Computed values

1. Cr1 Pt1 Te2 (P-3m1, no. 164), (11-20)-oriented surface, slab thickness = 8.3 Å: WC magnetic moment per atom 0.8 Bohr magnetons per atom
2. B1 Ga1 P2 (R3m, no. 160): LAK electron effective mass m* 0.33 m_0
3. Y2GeSiO7 (Cm): HSE06@PBE calculated widest band gap in the vicinity of the Fermi level 6.115 eV, calculated electronic gap between occupied and empty levels 6.115 eV
4. ordered Sn0.625Si0.375 (P-43m, no. 215): r²SCAN formation energy 0.1 eV per atom
5. CrGaO3 (R32), neutral F interstitial, 40-atom cell: GGA-PBEsol maximum displacement of a host atom from its unrelaxed position 0.234 angstrom
6. rutile HfO2 (P42/mnm): GGA-PBEsol volume per atom 13 Å^3/atom; vs experimental value: HfO2 (P21/c): volume 11.53 Å³/atom (diffraction)
7. Pd2 Pt1 (P-3m1, no. 164), Co on the Pt site (Co_Pt), on 1 of 9 sublattice sites: GGA-PBEsol lattice constant a 2.739 angstrom, lattice constant c 6.710 angstrom, average bond length at the dopant site (12 nearest neighbors) 2.709 angstrom, change in average atomic volume -0.850 %
8. ordered Zn0.75Cd0.25Te (P-43m, no. 215): DFT-LDA VRH shear modulus G 22.46 GPa, VRH Young's modulus 59.02 GPa, ΔE_mix vs. F-43m CdTe and F-43m ZnTe 9.931 meV/atom, Poisson's ratio (Voigt–Reuss–Hill average) 0.314, longitudinal wave speed cL in a polycrystal 3.716 km/s, S-wave velocity of the polycrystalline material 1.936 km/s
9. WN2 (tungsten dinitride) (Fd-3m, no. 227), C on the N site (C_N), on 1 of 16 sublattice sites: GGA-PBE maximum site-projected spin moment 0.243 Bohr magnetons
10. Nb1 S5 Se3 W3 (Pm, no. 6): rev-vdW-DF2 density of states within about 0.4 eV of the Fermi energy 0.379 states/eV per atom
11. rock-salt zinc oxide, (001)-oriented surface, slab thickness = 10.8 Å: HSE06@PBE electron affinity (EA) 4.2 eV; vs experimental value: ZnO (P63mc): electron affinity 4.17 eV (conduction band minimum relative to vacuum)
12. InAlAsSb (R3m), Si substituting for As, 25% Si: revTPSS density of states within about 0.4 eV of the Fermi energy 0.460 states/eV per atom